{"compound": "Ag1 Al1 Mg2 Te4", "space_group": "I-42m", "system": "(100)-plane biaxial strain: -1.5%, cell clamped out of plane", "method": "GGA-PBEsol", "computed energy band gap [eV]": 1.77}
{"compound": "Hg1 Se3 Sn3 Te1", "space_group": "Amm2", "method": "GGA-PBEsol", "computed energy band gap [eV]": 0.00}
{"compound": "RuCo2NiSi2", "space_group": "P3m1", "method": "HSE06 hybrid DFT", "computed energy band gap [eV]": 0.00}
{"compound": "Pb3 Pd1 Sr1", "space_group": "I4mm", "system": "using the SrPdSn3 cell parameters", "method": "HSE06 hybrid DFT", "computed energy band gap [eV]": 0.00}
{"compound": "WSnS2Se2", "space_group": "R3m", "method": "HSE06+D3(BJ)", "remark": "doubtful", "computed energy band gap [eV]": 0.24}
{"compound": "Pb2ZrO4", "space_group": "I4/mmm", "system": "at 12 GPa", "method": "M06-HF", "computed energy band gap [eV]": 8.95}
{"compound": "Cl8 O1 P1 Sb1", "space_group": "Pnma", "system": "pressure: 1 GPa", "method": "r2SCAN+rVV10", "computed energy band gap [eV]": 2.33}
{"compound": "Ge3 Mg6 Si1", "space_group": "Imma", "method": "TASK", "computed energy band gap [eV]": 0.00}
{"compound": "K2Fe2AlGaH12", "space_group": "C2", "system": "+1.5% biaxial strain in the (001) plane", "method": "r2SCANh", "computed energy band gap [eV]": 2.85}
{"compound": "In7 Pt4 Rh2 Sn1", "space_group": "Pm", "system": "-1.6% [100] uniaxial strain", "method": "HSE12", "computed energy band gap [eV]": 0.00}
{"compound": "Ge1 Se3 Tl2", "space_group": "P-1", "method": "GGA-PBEsol", "computed energy band gap [eV]": 0.82, "expt.": "band gap = 1.7 eV (triclinic)"}
{"compound": "As1 Ga3 In2 P4", "space_group": "Cm", "system": "under uniaxial strain of +2% in the [100] direction, other dimensions fixed", "method": "HSE06 hybrid DFT", "computed energy band gap [eV]": 1.48}
{"compound": "S1 Sb4 Se3 Te4", "space_group": "P1", "system": "-3% [010] uniaxial strain", "method": "HSE06 hybrid DFT", "computed energy band gap [eV]": 0.00}
{"compound": "alpha-Bi2SeO5", "method": "sX-LDA", "computed energy band gap [eV]": 3.81}
{"compound": "Ca2 Cu1 F8", "space_group": "C2/m", "system": "+3% equibiaxial strain in (010)", "method": "AM05", "computed energy band gap [eV]": 0.00}
{"compound": "Cr1 Ga2 O8 Te1", "space_group": "Cmmm", "system": "+2.4% equibiaxial strain in (001)", "method": "HSE06 hybrid DFT", "computed energy band gap [eV]": 2.00}
{"compound": "WV2S2Se4", "space_group": "P3m1", "system": "spins alternating (11-20) planes", "method": "r2SCAN+D3(BJ)", "computed energy band gap [eV]": 0.00}
{"compound": "NbW6", "space_group": "C2/m", "method": "r2SCAN meta-GGA", "computed energy band gap [eV]": 0.00}
{"compound": "Ag1 Al2 Se4", "space_group": "P-42m", "method": "DFT-LDA", "computed energy band gap [eV]": 0.00}
{"compound": "Fe1 La2 Li1 O6", "space_group": "R-3", "system": "-1% equibiaxial strain in (11-20)", "method": "HSE06 hybrid DFT", "remark": "not the ground state", "computed energy band gap [eV]": 2.59}
{"compound": "tantalum dioxide", "space_group": "I41/a", "method": "HSE06 hybrid DFT", "computed energy band gap [eV]": 1.32, "expt.": "TaO2 (P42/mnm): band gap = 0.3 eV (film, spectroscopic ellipsometry)"}
{"compound": "Li1 Lu1 S2", "space_group": "R-3m", "system": "-4.5% equibiaxial strain in (0001)", "method": "DD-r2SCANH", "computed energy band gap [eV]": 2.97}
{"compound": "Ir1 Ru7", "space_group": "I4/mmm", "method": "HSE06 hybrid DFT", "computed energy band gap [eV]": 0.00}
{"compound": "Hf2 Pt2 S3 Se5", "space_group": "P3m1", "system": "pressure: 8 GPa", "method": "r2SCAN+rVV10", "computed energy band gap [eV]": 0.00}
{"compound": "B1 Cu1 S2", "space_group": "P21", "system": "+1.5% [001] uniaxial strain", "method": "DD-RSH-CAM", "computed energy band gap [eV]": 2.58, "expt.": "unstrained B1 Cu1 S2 (I-42d): band gap = 3.61 eV (powder, UV-Vis diffuse reflectance)"}
{"compound": "Se3 Te1 V2", "space_group": "R3m", "system": "using the Mo2Se3Te cell parameters", "method": "HSE06 hybrid DFT", "computed energy band gap [eV]": 0.00}
{"compound": "V7Co", "space_group": "Pm-3", "method": "HSE06 hybrid DFT", "computed energy band gap [eV]": 0.00}
{"compound": "Cd3 Mg1 S2 Te2", "space_group": "Pmm2", "system": "-0.8% equibiaxial strain in (100)", "method": "GGA-PBEsol", "computed energy band gap [eV]": 0.76}
{"compound": "Mg2 Nb2 O7", "space_group": "C2/m", "method": "WC", "computed energy band gap [eV]": 3.39}
{"compound": "Mo4 Ti1", "space_group": "I4/m", "method": "PBEsol+DMFT", "computed energy band gap [eV]": 0.00}
{"compound": "Co2 Ge1 Si1 Sr1", "space_group": "I4mm", "system": "using the SrRh2SiGe cell parameters", "method": "TM", "computed energy band gap [eV]": 0.00}
{"compound": "Cd2 S1 Sn2 Te3", "space_group": "P4/mmm", "system": "using the Pb2Sn2STe3 cell parameters", "method": "HSE06 hybrid DFT", "computed energy band gap [eV]": 0.00}